Compound & Space group & Case & Method & Remark & Result & expt. \\
\hline
T′-La$_2$PdO$_4$ & - & at 2 GPa & revPBE & doubtful & mean density of states in a window of roughly ±0.2 eV centred on E$_F$ 0.363 states/eV per atom & - \\
GeSi$_5$ & Imm2, orthorhombic & +2% uniaxial strain parallel to [001] & GW (G0W0@PBE) & - & calculated E$_g$ (direct) 1.618 eV & - \\
LiCu$_3$Al$_4$O$_8$ & C2, monoclinic & - & r²SCAN & doubtful: it includes the strain energy of another functional's geometry & formation energy from the elements -2.36 eV atom⁻¹ & - \\
cobalt monoxide (CoO) & P4$_2$/mmc, tetragonal & - & PBEsol & - & magnetic moment per atom 0.23 μB per atom & - \\
Ti$_2$CuAl$_3$ & Cm, monoclinic & (010) biaxial strain, ε = -1.5% & r²SCAN & - & longest Ti bond length in the first coordination shell 2.919 Å; strain along the (010) plane normal 1.468 % & - \\
ZrTi3Si2Ge2 & Pm & - & PBEsol & - & cell volume per atom 15.8 Å³/atom & - \\
fluorite cadmium(II) fluoride & - & at 12 GPa & PBE & - & orientationally averaged effective hole mass (harmonic average) 2.817 m_e & - \\
stannite Cu$_2$HgGeS$_4$ & I-42m, tetragonal & +2.25% uniaxial strain parallel to [110] & SevenNet-0+D3(BJ) (machine-learned potential) & - & cell volume per atom 19.7 Å³/atom & unstrained Cu2HgGeS4 (I-42m): volume = 19.84 Å³/atom (diffraction) \\
KLaZr$_2$O$_6$ & Amm2, orthorhombic & - & MACE-MPA-0 (machine-learned potential) & - & formation energy from the elements -3.30 eV atom⁻¹ & - \\
ordered Hg$_{0.5}$Zn$_{0.5}$S & P3m1, trigonal & - & SevenNet-l3i5+D3(BJ) (machine-learned potential) & - & lowest ω$_{opt}$(Γ) (< 0 if imaginary) 40.24 cm^-1 & - \\
SnGeTe2 & C2/m & C2/m order & MACE-MPA-0 (machine-learned potential) & - & cell volume per atom 29.8 Å³/atom & - \\
Cd$_5$S$_2$Se$_2$Te & I-4m2, tetragonal & -3% uniaxial strain parallel to [001] & PBEsol & - & length of lattice vector a 4.355 Å; lattice parameter c 29.13 Å; crystal density 5.480 g/cm³; mean distance to the closest neighbouring atom 2.600 Å; minimum first-shell distance around Se 2.630 Å; longest Se bond length in the first coordination shell 2.633 Å & - \\
Sn2GeSiO8 & Cmm2 & -1.2% biaxial strain in the (010) plane & PBEsol & - & longest Si bond length in the first coordination shell 1.868 Å; strain along the (010) plane normal 0.465 % & - \\
magnesium sulphide (MgS) & P3m1, trigonal & (0001) biaxial strain, ε = +2% & PBE & - & strain energy 5.686 meV per atom; average of the two in-plane principal stresses (tension taken as positive) 1.936 GPa & - \\
scandium orthoaluminate (ScAlO$_3$) & C2/m, monoclinic & - & PET-OMat-S (machine-learned potential) & - & cell volume per atom 11.5 Å³/atom & ScAlO3 (Pnma): volume = 9.30 Å³/atom (293 K, diffraction) \\
Cd$_2$AsCl & P3m1, trigonal & - & PBE & without LO-TO splitting & top zone-centre optical mode 197 cm^-1 & - \\
PtCo$_2$Al$_6$ & Immm, orthorhombic & using the PtCo$_2$Si$_6$ cell parameters & PBEsol & - & mean density of states in a window of roughly ±0.2 eV centred on E$_F$ 0.528 states/eV per atom & - \\
In$_4$TeSe$_2$S & Fmm2, orthorhombic & (001) biaxial strain, ε = -2% & PBE & - & cell volume per atom 29.4 Å³/atom & - \\
NbTi3Si2Ge2 & Pmmm & +1% uniaxial strain along [001] & PET-OMAD-S (machine-learned potential) & - & strain energy 0.721 meV per atom; tension-positive uniaxial stress 1.481 GPa & - \\
In2GaAlSb4 & P-42m & - & AM05 & without LO-TO splitting & top zone-centre optical mode 301 cm^-1 & - \\
simple cubic arsenic & - & - & PBE & doubtful & average v$_F$ 15.73 10⁵ m/s & - \\
ruthenium monoarsenide (RuAs) & P6$_3$/mmc, hexagonal & - & rSCAN & doubtful: it includes the strain energy of another functional's geometry & energy relative to the Pnma phase 134.2 meV per atom & - \\
Ag$_3$Cu$_3$Sn$_2$ & Pm, monoclinic & (100) biaxial strain, ε = -2% & MACE-MPA-0 (machine-learned potential) & - & strain energy 3.713 meV per atom; average of the two in-plane principal stresses (tension taken as positive) -1.714 GPa & - \\
CaHfPt$_2$ & Amm2, orthorhombic & - & vdW-DF-C09 & - & formation energy from the elements -0.91 eV atom⁻¹ & - \\
Cd$_4$Zn$_4$STe$_7$ & Cm, monoclinic & (100) biaxial strain, ε = -2% & PBE & - & strain energy 4.767 meV per atom; average of the two in-plane principal stresses (tension taken as positive) -1.236 GPa & - \\
KInTe$_2$ & I4/mcm, tetragonal & (110) biaxial strain, ε = +3% & PET-MAD-S 1.6 (machine-learned potential) & - & strain energy 8.619 meV per atom; average of the two in-plane principal stresses (tension taken as positive) 1.232 GPa & - \\
Ti$_2$Fe$_4$InAs & R-3m, rhombohedral & - & MACE-MPA-0 (machine-learned potential) & - & c$_{44}$ 67.84 GPa & - \\
Gd$_3$YNi$_4$Sb$_4$ & P-43m, cubic & at 12 GPa & r²SCAN & - & magnetic moment per atom 1.75 μB per atom & - \\
CoNiCuAl$_3$ & P3m1, trigonal & - & PBEsol & - & (ρλ)_c 13.43 10⁻¹⁶ Ω m² & - \\
FeSi-type ruthenium monosilicide & P2$_1$3, cubic & +1.5% (001) biaxial strain, out-of-plane dimension fixed & CHGNet 0.3.0 (machine-learned potential) & without LO-TO splitting & top zone-centre optical mode 222 cm^-1 & - \\
CsBa & C2/m, monoclinic & +1% strain along the [010] axis, no transverse cell relaxation & PBEsol & - & mean distance to the closest neighbouring atom 4.488 Å; minimum first-shell distance around Cs 4.401 Å; longest Cs bond length in the first coordination shell 5.197 Å & - \\
Pb2HfTiO6 & R3m & - & PBEsol & - & polycrystalline longitudinal sound velocity 4.658 km/s; isotropic aggregate V$_S$ 2.172 km/s; θ$_D$ from the mean sound velocity 308.8 K & - \\